Calculated properties

Compound, Symmetry, Method, Result, expt.
In2BaTe4, I422, HSEsol, net spin moment 0.0 μB/atom, -
Ga2MnLiO5, C2/m, r²SCAN+U, formation energy -2.2 eV atom⁻¹, -
RbNiF4, P4/mbm, r²SCAN+U, volume 14 Å³/atom, -
monoclinic CuF2, P21/c, hybrid DFT (HSE06), volume 12 Å³/atom, volume = 11.45 Å³/atom (diffraction)
Na3YbF6, R-3, DFT (r2SCAN), formation energy -3.4 eV atom⁻¹, -
CuFe3S5, P21, DFT (r2SCAN), formation energy -0.5 eV atom⁻¹, -
Hg3(AsO4)I, Pc, HSE06+D3, formation energy -0.7 eV atom⁻¹, -
PaCsF6, Cmme, DFT (PBEsol), computed smallest direct gap 4.17 eV, -
IrRuFe, Amm2, DFT (r2SCAN), formation energy 0.0 eV atom⁻¹, -
LaMn2AcO6, R32, DFT (r2SCAN), maximum local magnetic moment 3.39 Bohr magnetons; saturation magnetization 0.76 T; Fermi-level spin polarization magnitude 100 %; energy of the lowest non-ferromagnetic order relative to the ferromagnetic state 72 meV per magnetic atom, -
Rh3Mn2Sb, P-3m1, r²SCAN+rVV10, net spin moment 1.7 μB/atom, -
SeOCl4Br2, P1, optB86b-vdW, volume 29 Å³/atom, -